Task: estimate the PBE result for trigonal ordered Hf0.5Ti0.5SiC2 (space group P3m1) ((0001) in-plane biaxial strain of +1.5%).
Answer: strain energy 5.560 meV/atom and mean in-plane stress σ_∥ (positive = tensile) 4.947 GPa

Q: What does PBE give for cubic ordered Li2Se0.25S0.75 (space group Pm-3m)?
A: The V/N is 16 Å^3/atom.

Q: What does PBEsol give for tetragonal magnesium cadmium iron oxide Mg2CdFeO4 (space group P4/mmm)?
A: The lattice parameter a is 3.991 angstrom, the cell length c is 5.838 angstrom, the density is 5.014 g/cm³, the average nearest-neighbor distance is 2.114 angstrom, the shortest Mg–X distance (X in the first shell) is 2.469 angstrom and the largest Mg–ligand distance in the first coordination shell is 2.476 angstrom.

Q: What does PBE0 give for trigonal cadmium mercury zinc sulfide CdHgZnS3 (space group P3m1) ((0001) in-plane biaxial strain of -3.6%, no out-of-plane cell relaxation)?
A: The calculated electronic band gap is 2.1 eV.

Task: estimate the r2SCAN result for monoclinic ordered LaTa0.5Nb0.5O4 (space group C2).
Answer: shortest Ta–X distance (X in the first shell) 1.869 angstrom and largest Ta–ligand distance in the first coordination shell 1.936 angstrom

Q: What does PBEsol give for ThNi2 (space group P6/mmm)?
A: The density is 10.98 g/cm³, the average nearest-neighbor distance is 2.558 angstrom, the lattice parameter a is 4.060 angstrom, the cell length c is 3.700 angstrom and the avg. NN distance at the Ni site (3 neighbors) is 2.344 angstrom.
As measured, it has a = 3.967, c = 3.845 Å (diffraction).

Q: What does SevenNet-0 (machine-learned potential) give for vacancy-ordered double perovskite rubidium hexachlorostannate?
A: The V/N is 32 Å^3/atom.
In experiments on it, the volume is 28.94 Å³/atom (diffraction).

Q: What does PBEsol give for orthorhombic vanadium molybdenum phosphide VMo3P4 (space group Pmm2) (uniaxially strained by +2% along [001])?
A: The DOS within ~0.2 eV of E_F is 0.568 states/eV per atom.